Computed values

1. GaGeMn (P4/nmm), (111)-oriented surface: RPBE (remark: on (111), next to Ga, Ge and Mn) barrier to splitting adsorbed N2 in RPBE 2.64 eV, barrier to splitting gaseous N2 in RPBE 2.43 eV, energy of N2's fragments side by side in RPBE 0.86 eV, transition-state energy for splitting N2 in RPBE 2.428 eV
2. HfN5Sc4 (Immm): r2SCAN (remark: 100% if the elements aren't told apart) share of the equilibrium shape on its main form of face 67 %
3. FeTi15S32 (C2): r2SCAN net moment 0.00 μB/atom
4. La2ZnO4 (Pnma): G₀W₀@r²SCAN theoretical band gap by G0W0 4.79 eV
5. Cu2ZrSe3 (C2/m): DD-r²SCANH with spin-orbit coupling theoretical band gap 1.01 eV
6. pyroxene-type BiGaO3, (010)-oriented surface: band alignment in G0W0 (on r²SCAN's bands) (remark: about 1.7 eV more on a face of like energy) ionisation energy by G0W0 5.87 eV, electron affinity by G0W0 2.39 eV, margin for making oxygen at pH 7 by G0W0 0.62 eV
7. B6BaNi12 (R-3m): r2SCAN bulk modulus 173 GPa
8. AlN3SiSr (P21): r2SCAN theoretical band gap 3.87 eV
9. Al3CuSc3Si2 (P-62m): r2SCAN bulk modulus 107 GPa
10. Mo2CuAl5 (P4/mmm), (112) surface: r2SCAN surface energy 1.89 J/m2
11. Fe6Ge5Li (R-3m): r2SCAN net moment 0.02 μB/atom
12. AlZr4N3 (P63/mmc), neutral Al vacancy: r2SCAN change of the net moment by a vacancy 0.67 μB
13. BrPbS (C2/m): r²SCAN+rVV10 density 5.91 g/cm³, cohesive energy 3.28 eV/atom
14. AlBeLa3S7 (P63): HSE06 theoretical band gap 3.01 eV
15. Ca2Pd2Sb (C2/c), (010)-oriented surface: r2SCAN work function 3.45 eV
16. B2S4Sr (P21/c): r2SCAN volume 19.0 Å³/atom; vs experiment: volume = 18.67 Å³/atom (diffraction)
17. CrCu24S32Sn3W4 (I-42m): r2SCAN (remark: the magnetic order is undecided) net moment 0.00 μB/atom
18. Au2Ga3Mg3 (Cmcm), (114)-oriented surface, slab: large: learned potential, on a structure that it relaxed and DFT didn't adsorption energy of Cl by a learned potential, on a structure that it relaxed and DFT didn't -1.87 eV, adsorption energy of OH by a learned potential, on a structure that it relaxed and DFT didn't -1.50 eV, adsorption energy of Cl less that of OH by a learned potential, on a structure that it relaxed and DFT didn't -0.376 eV
19. A15 Nb3Si (Pm-3n): r2SCAN bulk modulus 185 GPa
20. Se7Sn5 (P21/m): DD-r²SCANH with spin-orbit coupling excess of the least direct gap over the band gap by DD-r2SCANH 0.07 eV
21. N3ScZr2 (P-3m1): r²SCAN+rVV10 net moment 0.00 μB/atom
22. SrGaAlTe4 (P4/nbm): HSE06 theoretical least direct gap 1.56 eV
23. Eu2In3Al (P3m1): r2SCAN volume 26.9 Å³/atom
24. Zr2N (P42/mnm): PBEsol volume 15.7 Å³/atom
25. InLa2Tl (P4/mmm): r2SCAN energy of formation -0.59 eV/atom
26. As2Ni4Zr (P42/mnm), (110)-oriented surface: r²SCAN+rVV10 surface energy 1.93 J/m2
27. Fe2O9P2Sr (Pnma): r²SCAN+U volume 12.5 Å³/atom
28. Cs2Pd3S4 (Fmmm), neutral missing S atom (VS): r²SCAN with the RPA's correction energy of a vacancy of S with the RPA's correction 2.46 eV
29. MnGe2Se4 (Pnma): r2SCAN energy of formation -0.43 eV/atom
30. perovskite MnO3V: HSE06 energy of formation -2.32 eV/atom
31. N2ScTi2 (R-3m): r²SCAN+rVV10 net moment 0.00 μB/atom
32. samarium oxide (P-3m1): r2SCAN volume 14.7 Å³/atom; vs experiment: Sm2O3 (C2/m): volume = 14.97 Å³/atom (diffraction)